Simulation summary

With GGA-PBEsol, we obtain for L12 Ni3Sn (space group Pm-3m) a cell parameter a of 3.677 Å. Experiment gives it a = 3.735 Å (diffraction).
With r2SCAN meta-GGA, we obtain for La6NO5 (space group C2/m) a cell parameter a of 6.331 Å, a lattice parameter b of 10.97 Å, a c of 6.337 Å, a ρ$_{calc}$ of 7.424 g/cm^3, an average nearest-neighbour interatomic distance of 2.569 Å and an interaxial angle β in the conventional cell of 109.5 deg.